{"formula": "Ta2O5", "sg": "Pmmn", "measured": "Ta2O5 (Pmmm): volume 12.73 Å³/atom (diffraction)", "xc": "DFT (r2SCAN)", "volume [Å^3/atom]": 13.8}
{"formula": "Hf6Sc8N9", "sg": "#166", "xc": "DFT (r2SCAN)", "bulk elastic modulus [GPa]": 163}
{"formula": "Ca2Pt(OH)2S2", "sg": "C2/m", "xc": "DFT (r2SCAN)", "enthalpy of formation [eV atom⁻¹]": -1.73}
{"formula": "ordered ZnSe0.5S0.5", "sg": "#115", "case": "P on the S site", "xc": "r2SCAN, against HSE06's band edges", "depth of the deepest CTL from the closest band edge [eV]": 0.80, "dopant acceptor ionization energy EA − EV [eV]": 0.80}
{"formula": "MgNbAl2", "sg": "P4/mmm", "xc": "DFT (PBEsol)", "enthalpy of formation [eV atom⁻¹]": -0.15}
{"formula": "CrAg3F6", "sg": "#148", "xc": "hybrid DFT (HSE06)", "calculated minimum vertical gap between the valence and conduction bands [eV]": 3.08}
{"formula": "AlRu6Dy2Ca3NaSi5", "sg": "#99", "xc": "DFT (r2SCAN)", "enthalpy of formation [eV atom⁻¹]": -0.70}
{"formula": "NaCrTiO4", "sg": "P21/c", "xc": "DFT (r2SCAN)", "bulk elastic modulus [GPa]": 159}
{"formula": "Ca4Fe14O25", "sg": "R32", "case": "(0001) surface", "xc": "r2SCAN+U", "specific surface energy [J/m²]": 1.52}
{"formula": "Ba2IF3", "sg": "#129", "xc": "DFT (r2SCAN)", "volume [Å^3/atom]": 25.1}
{"formula": "ordered Na0.5Li0.5La3Co2ZnB2", "sg": "#99", "xc": "r2SCAN+rVV10", "area-weighted mean surface energy from the Wulff construction [J/m²]": 0.87, "Wulff area ratio A_{hkl}/A_total for the dominant form [%]": 53, "flatness of the minimum-surface-energy crystal shape": 2.49, "degree of elongation of the equilibrium particle shape": 1, "equilibrium morphology sphericity": 0.80, "formation energy of a 5 nm nanoparticle [eV atom⁻¹]": -0.125}
{"formula": "Cd2HgTe2Se(110) surface", "sg": "#36", "xc": "r2SCAN+rVV10", "specific surface energy [J/m²]": 0.29}
{"formula": "nitinol (TiNi)", "sg": "#74", "measured": "TiNi (phase not stated): formation enthalpy -0.345 eV/atom (298 K)", "xc": "DFT (r2SCAN)", "enthalpy of formation [eV atom⁻¹]": -0.32}
{"formula": "CoHf2(110) surface", "sg": "#227", "case": "non-spin-polarized", "xc": "DFT (r2SCAN)", "specific surface energy [J/m²]": 2.04}
{"formula": "RuSr2H6", "sg": "#225", "xc": "hybrid DFT (HSE06)", "calculated band gap Eg [eV]": 3.64}
{"formula": "strontium peroxide (SrO2)", "sg": "#15", "xc": "HSEsol", "net magnetic moment μ [Bohr magnetons per atom]": 0.00}
{"formula": "Ca6Dy4As6S3", "sg": "C2/m", "xc": "DFT (r2SCAN)", "bulk elastic modulus [GPa]": 55}
{"formula": "CoFeTi", "sg": "#74", "xc": "DFT (r2SCAN)", "net magnetic moment μ [Bohr magnetons per atom]": 0.90}
{"formula": "Pd11Sb2As2", "sg": "Fd-3m", "xc": "DFT (r2SCAN)", "net magnetic moment μ [Bohr magnetons per atom]": 0.00}
{"formula": "YPS4", "sg": "I41/acd", "xc": "hybrid DFT (HSE06)", "calculated minimum vertical gap between the valence and conduction bands [eV]": 3.26, "calculated Eg^SOC [eV]": 3.23}
{"formula": "CrMg2O5", "sg": "#12", "xc": "hybrid DFT (HSE06)", "calculated minimum vertical gap between the valence and conduction bands [eV]": 3.27}
{"formula": "NiLa4N2", "sg": "#63", "xc": "DFT (r2SCAN)", "enthalpy of formation [eV atom⁻¹]": -0.89}
{"formula": "ZnB4O7", "sg": "Cmcm", "xc": "an optimally tuned hybrid (PBE-based, with a spin-orbit correction)", "calculated difference between the minimum direct gap and the fundamental gap with the optimally tuned hybrid functional [eV]": 0.20}
{"formula": "ScMo2As2S2", "sg": "P63/mmc", "case": "(0001) surface", "xc": "DFT (r2SCAN)", "workfunction [eV]": 5.86}
{"formula": "CsPa2P3", "sg": "P-3m1", "xc": "DFT (r2SCAN)", "enthalpy of formation [eV atom⁻¹]": -1.14}
{"formula": "MgCaS2", "sg": "#51", "xc": "DFT (r2SCAN)", "net magnetic moment μ [Bohr magnetons per atom]": 0.00}
{"formula": "Hf4Zr2Sn3N4", "sg": "P-6m2", "xc": "DFT (r2SCAN)", "enthalpy of formation [eV atom⁻¹]": -1.24}
{"formula": "Ca4AgTe5", "sg": "I4/m", "xc": "DFT (r2SCAN)", "net magnetic moment μ [Bohr magnetons per atom]": 0.00}
{"formula": "Pd2Te3", "sg": "#148", "xc": "DFT (r2SCAN)", "enthalpy of formation [eV atom⁻¹]": -0.33}
{"formula": "CoNi3La8O16", "sg": "#10", "xc": "r2SCAN+U", "remark": "the magnetic order is undecided", "maximum on-site magnetic moment [μB]": 2.47, "magnetization [T]": 0.03, "energetic preference for ferromagnetism over the lowest-lying alternative ordering [meV per magnetic atom]": -111}
{"formula": "Ir4Sr5As4Br2F4", "sg": "#129", "xc": "r2SCAN+rVV10", "volume [Å^3/atom]": 19.5}
{"formula": "MnIn4ON4", "sg": "Cmc21", "case": "(010) surface", "xc": "PET-MAD, on structures that it relaxed and DFT didn't", "remark": "on the MnO side of (010), next to Mn", "Ea(CH4(g) dissociative adsorption, MLIP//MLIP) [eV]": 0.30, "dissociation barrier of adsorbed CH4 (MLIP, on MLIP-relaxed structures) [eV]": 0.62, "ETS for CH4 dissociation (relaxed and evaluated with an ML potential) [eV]": 0.30, "E_ads(dissociated CH4, adjacent fragments, MLIP//MLIP) [eV]": 0.26}